Computed values

Within PBEsol+DMFT, PtPdSe4 in P21/c is found to have a largest lasting moment of a d shell in the paramagnet of 0.000 μB and a largest instantaneous moment of a d shell of 0.811 μB. Within GGA-PBEsol, MgO2 in Pa-3 (remark: without LO-TO splitting) is found to have a highest zone-center phonon frequency of 904 cm-1. ordered Sn0.5Si0.25Ge0.25O2 in I-4m2 was studied in r2SCAN+D3(BJ)-ATM (remark: without LO-TO splitting), where its highest zone-center phonon frequency equals 976 cm-1. Within r²SCAN, Ba2SrZr3O9 in P63/mmc (remark: doubtful: the cell and its end members may not have kept one structure) is found to have an energy of mixing from BaZrO3 and SrZrO3 in the P63/mmc structure of 8.247 meV/atom. Rh3PdGa2 in P-3m1 was studied in vdW-DF2 (remark: doubtful: it includes the strain energy of another functional's geometry), where its formation energy equals -0.17 eV/atom. Al2Ga2SiO8 in C2/m was studied in N12, where its mean electron effective mass equals 0.42 m_e. Within vdW-DF-cx, ordered NaAgCl1.5Br0.5 in P4/mmm is found to have a mean electron effective mass of 0.29 m_e. hexagonal LiO in P63/mmc (-1% uniaxial strain along [11-20]) was studied in mBJ, where its calculated smallest direct gap equals 4.795 eV. Experiment gives unstrained LiO (P63/mmc) an optical gap of 3.0 eV (powder, 295 K, UV/Vis diffuse reflectance). Within r2SCAN+SOC, Ba2SnBi in P4/mmm is found to have a density of states within about 0.4 eV of the Fermi level of 0.510 states/eV per atom. Within HSE, Ba3Y in Fm-3m is found to have a density of states within about 0.2 eV of the Fermi level of 1.093 states/eV per atom and a mean Fermi velocity of 3.122 10⁵ m/s. Within rSCAN, Hf2ZrRh in P4/mmm (remark: doubtful) is found to have a mean Fermi velocity of 3.215 10⁵ m/s. Co2Si in P63/mmc was studied in RPA@PBEsol (remark: doubtful: it includes the strain energy of another functional's geometry), where its formation energy equals -0.22 eV/atom. Measurements on Co2Si (Pnma) find a formation enthalpy of -115.4 kJ/mol. ReSeTe in P3m1 was studied in rVV10, where its density equals 9.357 g/cm³, its mean distance to the nearest neighbour equals 2.633 Å, its lattice constant a equals 3.364 Å, its lattice constant c equals 7.111 Å and its mean distance from the Re site to its 6 nearest neighbours equals 2.681 Å. MgYNO in Pmc21 was studied in SevenNet-0 (machine-learned potential), where its formation energy equals -2.08 eV/atom. Within PET-OMAD-S+D3(BJ) (machine-learned potential), SbSBr in C2/m is found to have a volume of 24.2 Å³/atom. In the lab, SbSBr (Pnma) shows a volume of 26.18 Å³/atom (diffraction). Ta2SiGe in P2/m was studied in vdW-DF2, where its formation energy equals 0.14 eV/atom.